First-principles data

When ZrPtS2Se2 (C2/m) is calculated with PBE+D3(BJ), the atomic volume is 20.9 Å3/atom.
When silicon carbide (#194) is calculated with r2SCAN, the atomic volume is 8.3 Å3/atom. In the lab, SiC (R3m) shows a volume of 10.35 Å³/atom (diffraction).
We ran PBEsol on SnSi2CGe2 (I-4m2) (-1.6% biaxial strain in the (001) plane) and found that its atomic volume is 18.6 Å3/atom.
When WCu5 (P6322) (at 9 GPa) is calculated with EAM (force field), the atomic volume is 11.7 Å3/atom.
When LaRu2Si2 (I4/mmm) is calculated with PBE, the atomic volume is 18.0 Å3/atom.
When LiLaW$_{2}$Se$_{8}$ (#82) is calculated with PET-OMat-S (machine-learned potential), the atomic volume is 27.8 Å3/atom.
When Cu2TlTe2 (I4/mmm) (at 2 GPa) is calculated with PBE, the atomic volume is 24.0 Å3/atom.
When TiSi$_{2}$O$_{6}$ (#5) (biaxial ε$_{∥}$ = -1.5%, (001) plane) is calculated with RPBE, the atomic volume is 14.6 Å3/atom.
We ran LDA on Cu (Fm-3m) and found that its atomic volume is 10.9 Å3/atom. In experiments on it, the volume is 11.81 Å³/atom (diffraction).
We ran PBE on GdYO$_{2}$ (#160) (biaxial ε$_{∥}$ = -2%, (0001) plane) and found that its atomic volume is 18.6 Å3/atom.
When GeSi$_{3}$C$_{6}$ (#8) (biaxial ε$_{∥}$ = +1%, (001) plane) is calculated with GFN1-xTB (tight binding) (remark: doubtful: it relaxed to a cell whose proportions differ from the given one's by over 8%), the atomic volume is 10.6 Å3/atom.
We ran PBE+U on NiBi$_{2}$VO$_{6}$ (#146) and found that its atomic volume is 12.6 Å3/atom.
When rutile niobium dioxide is calculated with MACE-MPA-0 (machine-learned potential), the atomic volume is 12.2 Å3/atom. In experiments on NbO2 (I41/a), the volume is 11.71 Å³/atom (diffraction).
When GeSiN$_{2}$ (#160) (biaxial ε$_{∥}$ = +1%, (0001) plane) is calculated with MACE-MPA-0+D3(BJ) (machine-learned potential), the atomic volume is 13.2 Å3/atom.
We ran rSCAN on cubic Laves phase NaPt$_{2}$ (under 2.5 GPa pressure) and found that its atomic volume is 17.4 Å3/atom. Measurements on NaPt2 (Fd-3m) at ambient pressure find a volume of 17.45 Å³/atom (diffraction).
When barium orthosilicate (#62) (under 6 GPa pressure) is calculated with rigid-ion Morse (force field), the atomic volume is 15.3 Å3/atom. As measured, Ba2SiO4 (Pnma) at ambient pressure has a volume of 15.84 Å³/atom (diffraction).
When IrFe (#166) is calculated with LDA, the atomic volume is 12.4 Å3/atom.
We ran PET-OMat-S (machine-learned potential) on Mg2Cu (Fddd) (+2% uniaxial strain along [010]) and found that its atomic volume is 18.2 Å3/atom. As measured, unstrained Mg2Cu (Fddd) has a volume of 18.22 Å³/atom (diffraction).
When LuGaO$_{3}$ (#194) (under uniaxial strain of -1.2% in the [1$\bar{1}$00] direction) is calculated with MACE-MPA-0+D3(BJ) (machine-learned potential), the atomic volume is 11.9 Å3/atom.
We ran PBE on 4H-germanium and found that its atomic volume is 24.0 Å3/atom. In the lab, Ge (Fd-3m) shows a volume of 22.63 Å³/atom (298 K, diffraction).
We ran PBE+D3(BJ) on berndtite (tin disulfide) (#164) and found that its atomic volume is 22.6 Å3/atom.
We ran r2SCAN on In$_{2}$TeS (#69) and found that its atomic volume is 30.2 Å3/atom.
We ran PBE on β-silicon nitride and found that its atomic volume is 10.6 Å3/atom. Experimentally, it has a volume of 10.40 Å³/atom (295 K, diffraction).
We ran LDA on InGa$_{3}$P$_{3}$As (#156) and found that its atomic volume is 21.6 Å3/atom.
We ran LDA on MgZn$_{3}$O$_{4}$ (#156) and found that its atomic volume is 11.5 Å3/atom.
When IrPdSi$_{2}$ (#31) (biaxial ε$_{∥}$ = -1.5%, (001) plane) is calculated with PBE, the atomic volume is 14.5 Å3/atom.
When PbSnCO (#156) is calculated with rev-vdW-DF2, the atomic volume is 19.2 Å3/atom.
We ran PBE on Pt$_{2}$GeSi (#26) (biaxial ε$_{∥}$ = -1.5%, (001) plane) and found that its atomic volume is 15.9 Å3/atom.
We ran PBE on InGaAs$_{2}$ (#156) (biaxial ε$_{∥}$ = -1%, (10$\bar{1}$0) plane) and found that its atomic volume is 26.3 Å3/atom.
We ran PBE on HfMo$_{2}$N$_{4}$W (P2/m) (pressurized to 2 GPa) and found that its atomic volume is 10.5 Å3/atom.
When hcp ruthenium (#194) is calculated with r2SCAN, the atomic volume is 13.5 Å3/atom. Experimentally, it has a volume of 13.57 Å³/atom (diffraction).
When Au$_{4}$InSb (#5) is calculated with PBEsol, the atomic volume is 20.5 Å3/atom.